Crystal & Symmetry & System & Theory & Remark & Result & expt. \\
\hline
BiMgSbF$_{12}$ & P1 & -1.5% (001) biaxial strain & HSE06+D3(BJ) & - & theoretical E$_g$^dir 5.230 eV; E$_{strained}$ − E$_{unstrained}$ 1.133 meV/atom; mean biaxial stress (tension positive) -0.890 GPa & - \\
HgPd$_3$O$_6$ & Cmmm & with the lattice vectors of Pd$_3$ZnO$_6$ & r²SCAN+rVV10 & doubtful: the gap is so narrow that the bands may be crossed or inverted & theoretical E$_g$^dir 0.524 eV & - \\
BiInSb2S6 & R3m & - & LDA & - & theoretical E$_g$^dir 0.325 eV & - \\
AlInSb$_2$ & P$\bar{4}$m2 & +2% (001) biaxial strain & TPSSh & - & theoretical E$_g$^dir 1.049 eV & - \\
Ca2AgO6I & R3 & - & DD-r²SCANH & - & theoretical E$_g$^dir 4.232 eV & - \\
In$_3$Ru & P4$_2$/mnm & +2% (110) biaxial strain & HSE03 & - & theoretical E$_g$^dir 0.761 eV & - \\
SnCl2 & C2/m & -1.2% biaxial strain in the (100) plane & rVV10 & - & theoretical E$_g$^dir 2.309 eV & unstrained SnCl2 (Pnma): band gap = 3.9 eV (300 K, diffuse reflectance) \\
RbLaSnBr6 & P312 & - & HSE06 & - & theoretical E$_g$^dir 4.274 eV & - \\
Li4SSe & R-3m & - & HSE06 & - & theoretical E$_g$^dir 4.559 eV & - \\
CdCu$_2$SiSeTe$_3$ & Cm & -3% uniaxial deformation along [100], cell otherwise fixed & LDA & - & theoretical E$_g$^dir 0.301 eV & - \\
ZnTe & F$\bar{4}$3m & - & HSE06 & - & theoretical E$_g$^dir 2.154 eV & band gap = 2.25 eV (sphalerite, at Γ) \\
MgBe2N2 & P-3m1 & - & vdW-DF2 & - & theoretical E$_g$^dir 5.046 eV & - \\
NaClF$_6$ & R$\bar{3}$ & - & PBE0-1/3 & - & theoretical E$_g$^dir 5.724 eV & - \\
BiAlO3 & P4mm & at 10 GPa & mBEEF & - & theoretical E$_g$^dir 3.001 eV & - \\
monoclinic VInO$_4$ & C2/m & - & AM05 & - & theoretical E$_g$^dir 3.049 eV & - \\
Pt$_2$Cs$_4$S$_2$TeSe & Cm & at 8 GPa & DD-PBE0 & - & theoretical E$_g$^dir 2.295 eV & - \\
AlGaInN$_3$ & P3m1 & -1% strain applied along the [0001] axis & r²SCANh & - & theoretical E$_g$^dir 1.938 eV & - \\
Cd$_3$HgS$_2$Te$_2$ & P3m1 & with the lattice vectors of HgZn$_3$S$_2$Te$_2$ & HSEsol & - & theoretical E$_g$^dir 0.539 eV & - \\
NBrCl & P-1 & +2.4% biaxial strain in the (100) plane, other dimensions held & GW (G0W0 from HSE06) & - & theoretical E$_g$^dir 5.049 eV & - \\
TiY$_2$CaO$_6$ & R3 & - & evGW@r²SCAN & - & theoretical E$_g$^dir 7.090 eV & - \\
rhombohedral perovskite NbKO$_3$ & - & - & r²SCANh & - & theoretical E$_g$^dir 4.249 eV & - \\
AlSc$_2$Ga$_2$N$_5$ & R3m & at 9 GPa & LDA & - & theoretical E$_g$^dir 1.261 eV & - \\
AgCu2PSe4 & I-42m & - & HSE06 & - & theoretical E$_g$^dir 1.406 eV; directionally averaged hole effective mass (harmonic mean) 0.314 m0 & - \\
Pt$_2$Ge$_2$TeS & P2$_1$ & at 10 GPa & HSE06 & - & theoretical E$_g$^dir 1.246 eV & - \\
NaRbTeBr$_6$ & P312 & - & DD-RSH-CAM & - & theoretical E$_g$^dir 4.548 eV & - \\
Zr2Pd2AlSb & I-42d & - & HSE06 & - & theoretical E$_g$^dir 0.829 eV & - \\
rhombohedral La1 Rb1 S2 & R$\bar{3}$m, rhombohedral & - & HSE06 & - & theoretical E$_g$^dir 3.757 eV & - \\
Cd$_4$MgTe$_5$ & I$\bar{4}$m2 & - & HSE06 & - & theoretical E$_g$^dir 1.807 eV & - \\
LuAlO3 & R32 & on the lattice of GaAlO3 & HSE06 & - & theoretical E$_g$^dir 7.155 eV & - \\
rock-salt ZnO & - & strained +1.8% in shear between [110] and [001] & HSE03 & - & theoretical E$_g$^dir 3.550 eV & unstrained ZnO (P63mc): band gap = 3.35 eV (300 K) \\
YN & P6$_3$/mmc & strained +4.5% in shear between [1$\bar{1}$00] and [11$\bar{2}$0] & r²SCAN+rVV10 & - & theoretical E$_g$^dir 1.365 eV & unstrained YN (Fm-3m): smallest direct gap = 1.45 eV (powder, optical absorption edge) \\
LaH$_2$I & P$\bar{3}$m1 & strained +3.6% in shear between [11$\bar{2}$0] and [0001] & DD-r²SCANH & - & theoretical E$_g$^dir 4.087 eV & - \\